DFT results

the Rh-Ni-Ag-Al compound Rh2NiAgAl12 (space group I4/mmm, No. 139) (at 4 GPa) was studied in DFT-PBEsol, where its unit-cell edge length a equals 3.951 Å, its cell length c equals 29.72 Å, its volumetric mass density equals 4.982 g/cm3, its average nearest-neighbor distance equals 2.644 Å, its minimum first-shell distance around Ag equals 2.638 Å and its maximum distance from Ag to its first-shell neighbors equals 2.794 Å.
Within DFT-PBE, BeCd2ZnSe4 (beryllium cadmium zinc selenide) (space group Pm, No. 6) is found to have a unit-cell edge length a of 6.827 Å, a cell parameter along the b axis of 4.088 Å, a cell length c of 7.087 Å, a volumetric mass density of 5.164 g/cm3, an average nearest-neighbor distance of 2.417 Å and a β (conventional cell) of 90.07 °.
magnesium monoxide (space group Fm-3m, No. 225) (at 10 GPa) was studied in DFT-PBEsol, where its unit-cell edge length a equals 4.133 Å, its volumetric mass density equals 3.792 g/cm3, its average nearest-neighbor distance equals 2.067 Å, its minimum first-shell distance around Mg equals 2.067 Å, its maximum distance from Mg to its first-shell neighbors equals 2.067 Å and its volume strain εV equals -5.368 %. Experiment gives MgO (periclase, Fm-3m) at ambient pressure a density of 3.6 g/cm³ (298 K). Experiment gives MgO (rocksalt, Fm-3m) at ambient pressure a = 4.212 Å (quoted experiment).
Within DFT-PBE, Hf3Ti2N5 (hafnium titanium nitride) (space group R-3m, No. 166) (-2.4% biaxial strain in the (0001) plane) is found to have a unit-cell edge length a of 3.073 Å, a cell length c of 38.82 Å, a volumetric mass density of 11.00 g/cm3, an average nearest-neighbor distance of 2.181 Å, a minimum first-shell distance around Ti of 2.152 Å and a maximum distance from Ti to its first-shell neighbors of 2.164 Å.